Calculated properties

| Crystal | Symmetry | Case | Theory | Remark | Result | measured |
|---|---|---|---|---|---|---|
| NiGaSi2O6 | R3, No. 146 | ordered, space group R3, 46% unlike pairs | r2SCAN | doubtful: a label or description may not fit the structure that was computed | E − E(R3 order, 100% unlike pairs) -142.3 meV/atom | - |
| MnCo5Ga2 | I4/mmm, No. 139 | biaxial ε_∥ = +2%, (110) plane | OFR2 | - | DOS near E_F (about ±0.2 eV) 0.597 states/eV per atom; DOS spin polarization near E_F -19.11 %; maximum atom-resolved spin moment 3.061 Bohr magnetons | - |
| Co2BO3F | R-3c | - | PBEsol | not the ground state | net spin moment 0.9 μB/atom | - |
| Sr2SnS3 | C2/m, No. 12 | - | PBEsol | - | harmonic average of the effective mass of holes over crystal directions 0.770 m_0; energy relative to the ordered Immm structure 11.19 meV/atom | - |
| Nb3Co2NiSi3 | P3m1, No. 156 | - | PBEsol | - | formation energy from the elements -0.3 eV/atom | - |
| Ti2RuRhCo2Al2 | P-4m2, No. 115 | - | r2SCAN | - | formation energy from the elements -0.8 eV/atom | - |
| TlNbO4 | P2/c, No. 13 | in the InNbO4 lattice | LMBJ | - | calculated E_g^dir 3.760 eV | - |
| Pb4Sn3Se2Te5 | R3m, No. 160 | - | r2SCAN | - | harmonic average of the effective mass of holes over crystal directions 0.158 m_0 | - |
| Au7Ni2 | P-31m, No. 162 | uniaxial strain ε = -1% along [1-100] | EAM (force field) | - | V/N 16 Å³ per atom | - |
| In3Ga2PSb4 | Imm2, No. 44 | - | PET-MAD-S 1.6 (machine-learned potential) | without LO-TO splitting | ω_max(Γ) 291 cm-1 | - |
| C5H5Br2N | Pca2_1, No. 29 | - | optB86b-vdW | - | V/N 13 Å³ per atom | volume 13.59 Å³/atom (293 K, diffraction) |
| Zn2Ge3O8 | C2/m | - | MACE-MPA-0 (machine-learned potential) | - | formation energy from the elements -1.7 eV/atom | - |